Compound & Symmetry & Case & Theory & Remark & Energy of formation [eV/atom] & observed \\
\hline
LaCu2 & P6/mmm & - & DFT-PBE & - & -0.22 & - \\
Bi1 O3 Sc1 & Cm, #8 & - & DFT-PBE & - & -2.23 & - \\
Ag2 Ga1 Tb1 & Fm$\bar{3}$m, #225 & - & MACE-MPA-0 (machine-learned potential) & - & -0.33 & - \\
Sr2AuN & Cmcm & - & DFT (LDA) & - & -0.93 & - \\
Hf2 N5 Nb1 W2 & Cm, #8 & - & PET-OMat-S (machine-learned potential) & - & -0.92 & - \\
Co1 Fe1 Si4 & Fd$\bar{3}$m, #227 & - & WC & doubtful: it includes the strain energy of another functional's geometry & -0.43 & - \\
C1 S1 Sc2 & P3m1, #156 & - & revPBE & doubtful: it includes the strain energy of another functional's geometry & -0.89 & - \\
Ba3Ca3GaBiO2 & P-4m2 & - & SevenNet-0 (machine-learned potential) & - & -1.46 & - \\
Al1 B4 N3 P2 & Cm, #8 & - & r2SCAN+D3(BJ) & - & -0.58 & - \\
Ag2 Al3 Y1 & P6/mmm, #191 & - & DFT (LDA) & doubtful: it includes the strain energy of another functional's geometry & -0.35 & - \\
Ca4Ga2Mn2O11 & P4/mmm & - & DFT-PBE & not the ground state & -2.19 & - \\
C1 Hf1 Si1 V1 & R3m, #160 & - & PET-OMat-S (machine-learned potential) & - & -0.52 & - \\
TaNb2WC2 & P3m1 & P3m1 order with 10% unlike pairs & DFT-PBE & - & -0.46 & - \\
Cd1 Cl4 Ni1 & C2/m, #12 & - & rVV10 & - & -1.04 & - \\
Cu2 Ge1 Se3 & Cc, #9 & - & PW91 & doubtful: it includes the strain energy of another functional's geometry & -0.25 & formation enthalpy -173.9 kJ/mol, or -0.3004 eV/atom (powder, 298 K, EMF with a solid Cu+ electrolyte) \\
B6 Y1 & Pm$\bar{3}$m, #221 & - & DFT-PBE & - & -0.41 & - \\